AuAgS4 (space group P2/c), ε_biax = +3% in the (001) plane, all other strains zero by B1WC => calculated band gap 1.32 eV
BaScTe2F (space group P4/mmm) by r2SCAN => Voigt–Reuss–Hill shear modulus 32.80 GPa, modulus of elasticity (Hill average) 81.75 GPa, c11 105.8 GPa, c12 31.34 GPa, c13 20.07 GPa
Ta3ReS8 (space group P-6m2) by rev-vdW-DF2 => cell volume per atom 19.0 Å³/atom
MgCd2Te3 (space group Cm), Cm ordered phase by TM => calculated band gap 1.40 eV
Gd3MgCd12 (space group P-6m2) by HSE06 (remark: doubtful: it includes the strain energy of another functional's geometry) => enthalpy of formation -0.21 eV/atom
lead(II,IV) oxide (space group P42/mbc), -1% biaxial strain parallel to (100) by HSE06 => calculated band gap 2.11 eV [experiment: unstrained Pb3O4 (red lead, P42/mbc): band gap = 2.14 eV]
C2H18CdN2O12S2 (space group P-1), +1.6% biaxial strain parallel to (001) by HSE06+D3 => cell volume per atom 9.0 Å³/atom [experiment: unstrained C2H18CdN2O12S2 (P-1): volume = 9.09 Å³/atom (293 K, diffraction)]
V2Re2STe7 (space group P3m1) by rVV10 => density of states within about 0.4 eV of the Fermi energy 0.704 states/eV per atom, spin polarization near EF 12.44 %, largest atomic spin magnetic moment 1.173 μ_B
Zr3Rh (space group Pm-3n) by HSEsol => density of states within about 0.2 eV of the Fermi energy 0.840 states/eV per atom
Ge5SSe3Te (space group R3m), R3m atomic arrangement with 29% mixed pairs by SevenNet-l3i5 (machine-learned potential) => cell volume per atom 24.5 Å³/atom
Ba2LiO2F (space group R-3m) by r2SCAN => enthalpy of formation -2.81 eV/atom
CeCo2Al3 (space group P6/mmm) by r2SCAN (remark: doubtful) => net magnetic moment μ 0.24 μ_B/atom